MACE-MPA-0 (machine-learned potential) run on MnCd2MgS4 [#6] finished: atomic volume = 24.4 Å^3/atom
PBE run on MnLi2F6 [#163], in the ferromagnetic phase finished: atomic volume = 10.8 Å^3/atom [lab value: MnLi2F6 (P-3m1): volume 10.44 Å³/atom (diffraction)]
PET-OMAD-S (machine-learned potential) run on zinc-blende GaAs, uniaxial strain ε = -3% along [111] finished: atomic volume = 22.3 Å^3/atom [lab value: unstrained GaAs (F-43m): volume 22.59 Å³/atom (diffraction)]
PBE run on Cd4SSeTe2 [#6], uniaxial strain ε = +0.5% along [010] finished: atomic volume = 31.7 Å^3/atom